* Hf2SnSe3Te3 in P3m1: r²SCAN+D3(BJ) (remark: doubtful: the average over energy may be far from the value at the Fermi level itself, and can even change the other way) density of states N(E) averaged over approximately EF ± 0.2 eV 0.170 states/eV per atom
* Ca2LiGa3Al4 in P-4m2: r2SCAN meta-GGA density of states N(E) averaged over approximately EF ± 0.2 eV 0.210 states/eV per atom
* CaLaFe4Pb4 in P4/mmm: vdW-DF2 density of states N(E) averaged over approximately EF ± 0.2 eV 0.796 states/eV per atom, spin polarization near the Fermi level -24.16 %, largest single-site spin moment (m_max) 2.686 Bohr magnetons
* pyrochlore scandium pyrosilicate in Fd-3m: r2SCAN meta-GGA V/N 9.1 Å³ per atom; vs expt.: Sc2Si2O7 (C2/m): volume 11.47 Å³/atom (diffraction)
* TiRu6Si5 in Cmmm, +1% uniaxial strain along [010]: HSE06 hybrid DFT V/N 12.5 Å³ per atom
* CuAuSn in I4/mmm, +2% biaxial strain in the (001) plane: HSE06 hybrid DFT (remark: doubtful) strain energy per atom 6.844 meV atom⁻¹
* AgAlSnO4 in I-4: r2SCAN meta-GGA V/N 15.8 Å³ per atom
* BaLa2Nb2O9 in I4/mmm, +0.5% uniaxial strain along [100]: DFT (PBEsol) V/N 14.0 Å³ per atom
* C7H6N2 in P21, at 1 GPa: rVV10 conduction-band effective mass 2.78 mₑ
* Li2GeF6 (lithium hexafluorogermanate) in R3: PET-MAD-S 1.6 (machine-learned potential) elastic stiffness coefficient c44 19.63 GPa, ν_VRH 0.236, longitudinal acoustic velocity (polycrystalline average) 4.666 km/s, shear sound speed (polycrystalline) 2.741 km/s, Debye temperature (elastic) 411.6 K
* H2CoO2, free-standing 2D crystal, spins parallel: rev-vdW-DF2+SOC density of states N(E) averaged over approximately EF ± 0.4 eV 0.624 states/eV per atom, largest single-site spin moment (m_max) 2.596 Bohr magnetons, maximum on-site orbital magnetic moment (absolute value) 0.256 Bohr magnetons
* CoCuInSb in P2/m, +1.6% uniaxial strain along [010]: mBEEF density of states N(E) averaged over approximately EF ± 0.2 eV 0.459 states/eV per atom